G0W0@HSE06 with spin-orbit coupling predicts that Bi2Sb2S3 [R-3m] has an E_inv (G0W0, negative for inverted bands) of -1.32 eV and a G0W0 class margin of 0.78 eV.
the learned potential PET-MAD, at its own relaxed structure and not DFT's predicts that Bi2O3 [C2/c] has an equilibrium volume predicted by a machine-learned interatomic potential of 18.03 Å3/atom, a MLIP formation energy (MLIP-relaxed structures) of -1.256 eV/atom and a machine-learned force field energy above the hull of competing phases at MLFF-optimised geometries of 28 meV per atom. In experiments on Bi2O3 (P-421c), the volume is 16.91 Å³/atom (diffraction). In experiments on Bi2O3 (P21/c), the formation enthalpy is -137.1 kcal/mol, or -1.189 eV/atom (291 K).
r2SCAN predicts that Y2HfSi [I4/mmm] has a site magnetic moment (max.) of 0.38 Bohr magnetons, a volume magnetization μ_0M of 0.00 T, a magnitude of the spin polarisation P at the Fermi energy of 0.00 % and a lowest energy among non-FM spin configurations, referenced to FM of -10 meV per magnetic atom.
r2SCAN gives Mg2AlNbO6 [Pna21] a formation energy per atom of -3.06 eV/atom.
evGW0 from r²SCAN predicts that MgAl2Te4 [I-4] has a lowest direct quasiparticle bandgap at the evGW₀ level of 3.66 eV.
r2SCAN predicts that La2NbO4 [I-4m2] has a volume of 16.8 Å3/atom.
r²SCAN+U predicts that wurtzite manganese(II) oxide [P63mc] has a bulk elastic modulus of 117 GPa. Experiment gives MnO (Fm-3m) a bulk modulus of 146.7 GPa (300 K, isothermal, from adiabatic modulus).
PBEsol+DMFT at 600 K predicts that ScV2O6 [Cm] has a relative DMFT spectral weight of the magnetic ions at the poorer gap edge (taken as 0 for no gap or a gap set by a wide band) of 21 %.
r2SCAN predicts that CaBi2TeSe3 [R3m] has a net magnetization of 0.00 μB/atom.
r2SCAN predicts that Fr3OI (211) [Pm-3m] has a surface formation energy of 0.11 J/m^2.
HSE06 gives Na4MgWO6 [C2/m] a calculated lowest direct bandgap of 4.36 eV and a calculated E_gap with SO coupling of 4.30 eV.
r²SCAN+U predicts that GeVO4 [Cmmm] has a minimum optical phonon frequency at q = 0 of 163 cm^-1.
r²SCAN+U gives Cr2Mo4O9 [Pbcn] a bulk elastic modulus of 216 GPa.
r2SCAN gives Mo3Cr [P4/nmm] a formation energy per atom of 0.09 eV/atom.
HSE06 gives yttrium cobaltite (YCoO3) [Pnma] a volume of 10.1 Å3/atom.
r2SCAN gives TaB6 [P3m1] a formation energy per atom of -0.23 eV/atom.
r2SCAN predicts that FePdP [Pnma] has a bulk elastic modulus of 156 GPa.
r2SCAN gives DyMnSi [P4/nmm] a shear elastic modulus of 65 GPa and an elastic modulus of 157 GPa.
r2SCAN predicts that SrTiSi4N7 [P63mc] has a shear elastic modulus of 117 GPa and an elastic modulus of 295 GPa.
r2SCAN predicts that TaRu3 [Pm-3m] has a net magnetization of 0.00 μB/atom.
r²SCAN+rVV10 predicts that CuNiCoSnS4 [I-4] has a formation energy per atom of -0.43 eV/atom.
r²SCAN+U predicts that CuNbO3 [R3c] has a formation energy per atom of -2.22 eV/atom.
r²SCAN+rVV10 predicts that Cr2SnTe5 [P3] has a formation energy per atom of -0.32 eV/atom.
r2SCAN predicts that Mo3BN5 [P-1] has a density of 6.77 g/cc, an E_hull (compound itself excluded from the hull) of 51 meV per atom, a crystal binding energy relative to isolated atoms of 5.92 eV/atom and a N(E_F) of 0.12 per eV per atom.